Calculations on WMoS3Se [P3m1] (-1.6% biaxial strain in the (0001) plane) with PBE+D3(BJ) yield a volume per atom of 17.4 Å³/atom.
Calculations on a freestanding sheet of MoSe$_{2}$ (+2% in-plane uniaxial strain perpendicular to the shortest lattice vector, other dimensions fixed) with GGA-PBEsol yield a lowest zone-center optical phonon frequency (negative if imaginary) of 165.8 cm-1.
Calculations on CdPbSSe [R3m] with AM05 (remark: without LO-TO splitting) yield a highest-frequency Γ mode without LO–TO splitting of 204 cm-1.
With GGA-PBE, we obtain for Nb$_{2}$Ti$_{5}$C$_{3}$N$_{4}$ [R3m] (at 8 GPa) a volume per atom of 9.9 Å³/atom.
With GGA-PBE, we obtain for Hf2Sn2SeS7 [P1] (+1.5% biaxial strain in the (001) plane) a calculated bandgap of 0.25 eV.
Calculations on Heusler InCu$_{2}$Lu (at 5 GPa) with GGA-PBEsol (remark: without LO-TO splitting) yield a highest-frequency Γ mode without LO–TO splitting of 191 cm-1.
Calculations on NiFeKF$_{5}$ [Imma] with PBE+U yield a magnetic moment of 0.25 μ_B/atom.
With GGA-PBEsol, we obtain for GeHgSTe [P4/mmm] a bulk elastic modulus of 65 GPa.
Calculations on Na2Sb2TeSe3 [Pm] (-3% biaxial strain in the (001) plane) with GGA-PBEsol yield a longest Na–neighbour distance in the first coordination sphere of 3.145 angstrom and a perpendicular strain ε$_{⊥}$ along the (001) normal of 2.862 %.
Calculations on Co$_{6}$FeMn [Fm$\bar{3}$m] with SevenNet-l3i5 (machine-learned potential) yield a volume per atom of 11.0 Å³/atom.
With GGA-PBE, we obtain for Li2Cu [R3m] (remark: doubtful) a c of 20.63 angstrom.
Calculations on SbVSe$_{4}$ [P$\bar{6}$m2] ((0001) in-plane biaxial strain of -2%) with PBE+D3(BJ) yield an electronic density of states near the Fermi level (within about 0.2 eV) of 0.429 states/eV per atom, a spin polarization ratio near the Fermi energy of -26.91 %, a largest on-site spin moment of 0.927 Bohr magnetons, an E$_{strain}$ of 7.553 meV per atom and an avg. in-plane stress (+ = tension) of -2.411 GPa.
Experiment gives unstrained MnBr2 (CdI2 type, P-3m1) an ordered moment of 5 μB (for Mn). With rVV10, we obtain for MnBr2 [C2/m] (+1.6% biaxial strain in the (001) plane, other dimensions held) a largest on-site spin moment of 4.400 Bohr magnetons, an E$_{strain}$ of 3.077 meV per atom and an avg. in-plane stress (+ = tension) of 1.116 GPa.
With GGA-PBE, we obtain for Al$_{2}$Ga$_{3}$InN$_{6}$ [Cm] a longitudinal sound speed in the polycrystalline material of 7.460 km/s, a v$_{t}$ (polycrystal) of 4.238 km/s and an elastic Debye temperature θ$_{D}$ of 612.1 K.
With PET-MAD-S 1.6+D3(BJ) (machine-learned potential), we obtain for SnSiC$_{2}$ [P3m1] (remark: without LO-TO splitting) a highest-frequency Γ mode without LO–TO splitting of 903 cm-1.
Measurements on NaKSe (Pnma) find a volume of 28.00 Å³/atom (diffraction). With GGA-PBEsol, we obtain for NaKSe [Pnma] a volume per atom of 27.4 Å³/atom.
With PW91, we obtain for LaMn2Li3 [P6/mmm] a magnetic moment of 0.00 μ_B/atom.
With MACE-MPA-0+D3(BJ) (machine-learned potential), we obtain for Ga$_{3}$InTeSe$_{3}$ [P3m1] (remark: without LO-TO splitting) a highest-frequency Γ mode without LO–TO splitting of 271 cm-1.
With SevenNet-0+D3(BJ) (machine-learned potential), we obtain for Ga$_{2}$InScO$_{6}$ [R3] ((0001) in-plane biaxial strain of +0.75%) a volume per atom of 11.2 Å³/atom.
In the lab, unstrained Li3PO4 (γ, Pnma) shows a band gap of 8.0 eV (single crystal). Calculations on γ-Li$_{3}$PO$_{4}$ ((001) in-plane biaxial strain of -1%) with r²SCAN yield a calculated E$_{g}$ (direct) of 6.693 eV.
In the lab, unstrained CuCl (F-43m) shows a highest zone-centre phonon of 166 cm⁻¹ (4.2 K, inelastic neutron scattering). Calculations on zinc-blende CuCl ((110) in-plane biaxial strain of +1.5%) with CHGNet 0.3.0+D3(BJ) (machine-learned potential) (remark: without LO-TO splitting) yield a highest-frequency Γ mode without LO–TO splitting of 150 cm-1.
When Rh (Fm-3m) is measured, the melting point is 2239 K (fcc). Calculations on face-centered cubic Rh with r²SCAN yield an electronic density of states near the Fermi level (within about 0.2 eV) of 1.264 states/eV per atom, an average v$_{F}$ of 6.304 10⁵ m/s and a melting temperature of 1962 K.
With PET-OMat-S (machine-learned potential), we obtain for GaMn$_{6}$Ge [P4/mmm] a volume per atom of 12.2 Å³/atom.
Calculations on BaSrTi2O6 [Cm] with MACE-MPA-0 (machine-learned potential) yield a volume per atom of 12.9 Å³/atom.
With SevenNet-0 (machine-learned potential), we obtain for NaCl-type GdS ((11$\bar{2}$0) in-plane biaxial strain of +3%) a volume per atom of 22.7 Å³/atom.
Calculations on W$_{2}$SSe$_{3}$ [C2/m] (sheared by +1.5% between the [010] and [100] axes) with rev-vdW-DF2 yield a calculated E$_{g}$ (direct) of 1.295 eV.
Measurements on unstrained KSrCO3F (P-6m2) find an optical gap of 6.36 eV (single crystal, UV transmission cut-off wavelength). With HSE06@PBE, we obtain for KSrCO3F [P-6m2] (+2% biaxial strain in the (0001) plane, other dimensions held) a calculated bandgap of 5.72 eV.
Calculations on Cr2HfAlN4 [P2/m] with PET-OMat-S (machine-learned potential) yield a formation energy of -0.96 eV per atom.
With HSE, we obtain for Be$_{3}$Cd$_{3}$SSe$_{5}$ [P3m1] a calculated E$_{g}$ (direct) of 2.107 eV.
With revTPSS, we obtain for YFe2Si2 [I4/mmm] an electronic density of states near the Fermi level (within about 0.2 eV) of 0.925 states/eV per atom.
With GGA-PBE, we obtain for Zr$_{2}$NTe [Pmm2] ((100) in-plane biaxial strain of +1.5%) a volume per atom of 18.9 Å³/atom.
With GGA-PBE, we obtain for TiGeN$_{2}$O [Cc] a calculated E$_{g}$ (direct) of 2.636 eV.